formula & symmetry & system & theory & remark & result & experimental value \\
\hline
rhombohedral ScAgTe2(11-20) surface & R3m & slab thickness = 8.4 Å & HSE06 hybrid DFT & - & calculated VBM–CBM gap 1.83 eV & - \\
monoclinic In7P2As2Sb3 & Cm & point defect Bi_As (site 2 of 2), substituted fraction x = 1/6 & DFT-LDA & doubtful: it includes the strain energy of another functional's geometry & substitution energy E_sub 0.54 eV & - \\
rhombohedral Ba3SmInS6 & R-3c & - & r2SCAN meta-GGA & - & largest atomic spin magnetic moment 5.184 Bohr magnetons & - \\
Mg2In5Bi & Pbam & - & SG4 & - & average DOS within approximately ±0.4 eV of the Fermi level 0.445 states/eV per atom & - \\
kotulskite (palladium monotelluride) & - & - & r2SCAN+rVV10 & - & calculated VBM–CBM gap 0.00 eV & band gap 0 eV (a metal, no gap) \\
tetragonal V5W11 & P4/mmm & neutral point defect W_V (site 2 of 3), supercell of 32 atoms, under tungsten-rich conditions & PET-MAD-S 1.6 (machine-learned potential) & - & energy of formation -0.07 eV & - \\
Rh4Pt5Zn & P4/mmm & (110) surface, 7.7 Å film & r2SCAN meta-GGA & - & γ_surf 2.23 J m-2 & - \\
monoclinic Pd2PtB2 & C2 & - & r2SCAN meta-GGA & - & bulk modulus B_0 208 GPa & - \\
YAgS2 & - & (001) surface slab, thickness: approx. 12 Å, indexing: ordered cell, substitution: Te for outermost S & HISS & - & calculated minimum direct energy gap 2.800 eV & - \\
monoclinic MgZn2(001) surface & C2/c & slab thickness = 4.8 Å & DFT (PBEsol) & - & γ_surf 0.64 J m-2 & - \\
Nb6Si5 & C2/c & - & OFR2 & - & average DOS within approximately ±0.4 eV of the Fermi level 0.533 states/eV per atom & - \\
Y2Ni4AuAs3 & P-4m2 & neutral Ni vacancy (site 2 of 3), 30-atom cell & DFT-LDA & - & average DOS within approximately ±0.4 eV of the Fermi level 0.609 states/eV per atom & - \\
trigonal SrGeTeO6(11-20) surface & P312 & slab thickness = 5.1 Å & MACE-MPA-0 (machine-learned potential) & - & γ_surf 0.95 J m-2 & - \\
CaLa2CBi & P4/mmm & - & vdW-DF-cx & doubtful: it includes the strain energy of another functional's geometry & formation energy -0.55 eV per atom & - \\
monoclinic La2IrPd(010) surface & P21/m & slab thickness = 4.4 Å & DFT (PBEsol) & - & mean nearest-neighbor separation 2.718 angstrom; film thickness (nucleus to nucleus) 3.354 angstrom; minimum distance between any two atoms 2.711 angstrom & - \\
orthorhombic Cr2Te2BrI & Pmm2 & atomically thin sheet, 2 monolayers & r2SCAN+rVV10 & doubtful & vacuum work function 5.89 eV & - \\